Calculated properties

Within PBE, beta-tin(IV) nitride is found to have a volume of 17.2 Å³ per atom.

Within PBE+D4, hcp Zn (P63/mmc) is found to have a volume of 14.6 Å³ per atom. As measured, Zn (P63/mmc) has a volume of 15.21 Å³/atom (diffraction).

orthorhombic YP2 (Pnma, #62) was studied in PET-OMat-S (machine-learned potential), where its volume equals 19.0 Å³ per atom.

monoclinic AlGaB4As6 (Cm, #8) was studied in PBE, where its volume equals 16.9 Å³ per atom.